Compound	Space group	System	Functional	Remark	Result	experiment
Cs3As2Cl9	P-3m1, #164	-	HSE06	-	atomic volume 32 Å3/atom	-
AlMn	Cmcm, #63	-	SCAN+rVV10	-	magnetic moment per atom 1.5 Bohr magnetons per atom	-
Hf2ScN	P63/mmc	on the lattice of Hf2InN	PBEsol	-	electronic density of states near the Fermi level (within about 0.2 eV) 0.906 states/eV per atom	-
ScPt2Si2	C2/m	-	HSE06	-	compression modulus 173 GPa	-
A15 Cr3Si	-	(110) plane strained biaxially by -3.6%	PBEsol	-	electronic density of states near the Fermi level (within about 0.2 eV) 0.626 states/eV per atom; ΔE vs. the undeformed cell 52.47 meV per atom; half-trace of the in-plane stress tensor (compression negative) -22.06 GPa	-
ordered InP0.4As0.4Sb0.2	Imm2, #44	-	r2SCAN0+SOC	-	theoretical band gap 1.1 eV	-
Ba2NF	R-3m	-	r2SCAN+D4	doubtful	static dielectric constant 132	-
TiRb2Cl6	P-3m1, #164	lattice fixed to that of Cs2TiCl6	r²SCAN	-	frequency of the lowest Γ-point optical mode (negative values denote imaginary frequencies) 35.86 cm⁻¹; average high-frequency dielectric constant 2.964; static refractive index n(0) averaged over directions 1.722; signed birefringence (nε − nω) -0.017	-
Fe3CrZr2	R-3m, #166	-	LDA	not the ground state; doubtful: it includes the strain energy of another functional's geometry	formation energy -0.1 eV/atom	-
TaRhGe	F-43m	-	RPA@r2SCAN	-	formation energy -0.6 eV/atom	-
Ba2Br5	Ibam	-	r²SCAN	-	formation energy -2.3 eV/atom	-
AuZr	P4/mmm, #123	lattice fixed to that of TiAu	LDA (VWN)	-	electronic density of states near the Fermi level (within about 0.2 eV) 0.764 states/eV per atom; average electron speed at the Fermi level 6.654 10⁵ m/s	-
GaCuRhCa2	Imm2, #44	at 1.5 GPa	PET-OMat-S (machine-learned potential)	without LO-TO splitting	ω_max(Γ) 225 cm⁻¹	-
HfV3S3Se5	Pm	-	PBEsol+SOC	-	magnetic moment per atom 0.3 Bohr magnetons per atom	-
W2RuNi	P4/mmm	-	HSE06	-	atomic volume 14 Å3/atom	-
SnIn2ZnP4	I-42m, #121	-	PET-OMat-S (machine-learned potential)	-	atomic volume 25 Å3/atom	-
ordered TiTa0.5Nb1.5	Cmmm, #65	-	HSE06	-	frequency of the lowest Γ-point optical mode (negative values denote imaginary frequencies) 61.32 cm⁻¹	-
Ga2AuLa	R-3m, #166	-	WC	-	electronic density of states near the Fermi level (within about 0.2 eV) 0.490 states/eV per atom; average electron speed at the Fermi level 5.429 10⁵ m/s	-
WTaRu6	P-6m2	-	r²SCAN	-	atomic volume 14 Å3/atom	-
hexagonal-diamond Ge	-	under uniaxial strain of -1% in the [1-100] direction	r²SCAN	without LO-TO splitting	ω_max(Γ) 299 cm⁻¹	unstrained Ge (4-layer polytype, P63/mmc): highest zone-centre phonon = 299 cm⁻¹ (powder, Raman)
Cd5MgS6	Cm, #8	(010) plane strained biaxially by -3.6%	BEEF-vdW	-	atomic volume 25 Å3/atom	-
H3S2	P1	-	r2SCAN+D3(BJ)	-	frequency of the lowest Γ-point optical mode (negative values denote imaginary frequencies) 52.38 cm⁻¹	-
FeTi2H2	I4/mmm, #139	-	r²SCAN	-	atomic volume 9 Å3/atom	-
SnTaV2	Cmcm, #63	-	HSE06	-	electronic density of states near the Fermi level (within about 0.2 eV) 0.497 states/eV per atom	-
MgZn2SSe2	I-4m2	-	BEEF-vdW	without LO-TO splitting	ω_max(Γ) 323 cm⁻¹	-
ordered Ga0.2Al0.8P	I-4m2, #119	-	PBEsol	-	static dielectric constant 11	-
MgTiZn2	Fm-3m	-	PBEsol	doubtful: two programs disagree under PBEsol	e-ph coupling constant 0.170	-
Cd7S2Te5	R3m, #160	-	PBEsol	-	formation energy -0.4 eV/atom	-
ordered CaHf0.5Zr0.5Sb0.5P1.5	Pm, #6	at 4 GPa	r2SCAN+rVV10	-	electronic density of states near the Fermi level (within about 0.2 eV) 0.149 states/eV per atom	-
PdCaN	P4_2/mmc, #131	lattice fixed to that of CaNiN	HSE06	-	electronic density of states near the Fermi level (within about 0.2 eV) 0.234 states/eV per atom	-
PbSn2Au3	R32, #155	-	r2SCAN+rVV10	-	formation energy -0.1 eV/atom	-
SnRh	P6_3/mmc, #194	-	PBEsol	-	electronic density of states near the Fermi level (within about 0.2 eV) 0.373 states/eV per atom; average electron speed at the Fermi level 7.704 10⁵ m/s; Voigt–Reuss–Hill shear modulus 45.62 GPa; VRH-averaged elastic modulus E 124.3 GPa; C11 177.0 GPa; C12 143.8 GPa	-